Simulation summary

BaTi2N2Se2 (space group Immm, orthorhombic) / r²SCAN / theoretical lowest direct bandgap: 0.30 eV
ThSCl2 (space group Pnma, orthorhombic) / r²SCAN+D4 / theoretical lowest direct bandgap: 2.70 eV
Na2CdO2 (space group P21/c, monoclinic) / HSE06 / theoretical lowest direct bandgap: 2.06 eV
LiAl2Te3I (space group Cm, monoclinic) / HSEsol / theoretical lowest direct bandgap: 2.65 eV / mass density: 4.21 g/cc / signed distance to the hull of all other phases (positive above): 13 meV/atom
YWO4Br (space group P-1, triclinic) / r²SCAN+rVV10 / theoretical lowest direct bandgap: 3.16 eV
Ca2YNbO6 (space group R3, rhombohedral) / r²SCANh / theoretical lowest direct bandgap: 5.54 eV / mass density: 4.37 g/cc / signed distance to the hull of all other phases (positive above): 19 meV/atom
Na2GeN2 (space group I-42d, tetragonal) / HSEsol / theoretical lowest direct bandgap: 3.22 eV / mass density: 3.97 g/cc
KAgLa2Se4 (space group R-3m, rhombohedral) / r²SCAN / theoretical lowest direct bandgap: 2.56 eV
Ag2PdF6 (space group P-31m, trigonal) / HSE06 / theoretical lowest direct bandgap: 2.26 eV
MnVWO6 (space group P42nm, tetragonal) / r²SCAN+U / theoretical lowest direct bandgap: 0.21 eV
Cu2ZnGeTe4 (space group I-4, tetragonal) / HSE06 / theoretical lowest direct bandgap: 0.76 eV
Ba2TaO3N (space group Immm) / HSE06 / theoretical lowest direct bandgap: 1.87 eV / mass density: 7.62 g/cc
Rb2HgF4 (space group I4/mmm, tetragonal) / HSE06 / theoretical lowest direct bandgap: 5.21 eV / mass density: 5.04 g/cc / signed distance to the hull of all other phases (positive above): 6 meV/atom
CsKCdO2 (space group Pnma, orthorhombic) / r²SCAN / theoretical lowest direct bandgap: 1.99 eV
TaNBr2 (space group P21/m, monoclinic) / HSE06 / theoretical lowest direct bandgap: 2.79 eV / mass density: 4.24 g/cc / signed distance to the hull of all other phases (positive above): 7 meV/atom
AgBiF9 (space group P1, triclinic) / r²SCAN / theoretical lowest direct bandgap: 1.15 eV
Tl3Ag5Se4 (space group Pm) / PBE / theoretical lowest direct bandgap: 0.56 eV
Au2CrF7 (space group C2/m, monoclinic) / r²SCAN+U / theoretical lowest direct bandgap: 0.81 eV
MgGa2O4 (magnesium gallate) (space group R3m, rhombohedral) / HSE06 / theoretical lowest direct bandgap: 4.36 eV
RbSrCaCl5 (space group P21/c, monoclinic) / r²SCAN+rVV10 / theoretical lowest direct bandgap: 5.94 eV
Pb2GaCl7 (space group Pmn21, orthorhombic) / HSE06 / theoretical lowest direct bandgap: 4.90 eV
LuFe2O4 (space group Pm, monoclinic) / r²SCAN+U / theoretical lowest direct bandgap: 1.07 eV [measured: LuFe2O4 (R-3m): band gap 0.5 eV (optical spectroscopy)]
ordered NaBr0.5Cl1.5 (space group R-3m, rhombohedral) / HSE06 / theoretical lowest direct bandgap: 3.31 eV
BaCaFe2O5 (space group P4/mmm, tetragonal) / r²SCAN / theoretical lowest direct bandgap: 1.70 eV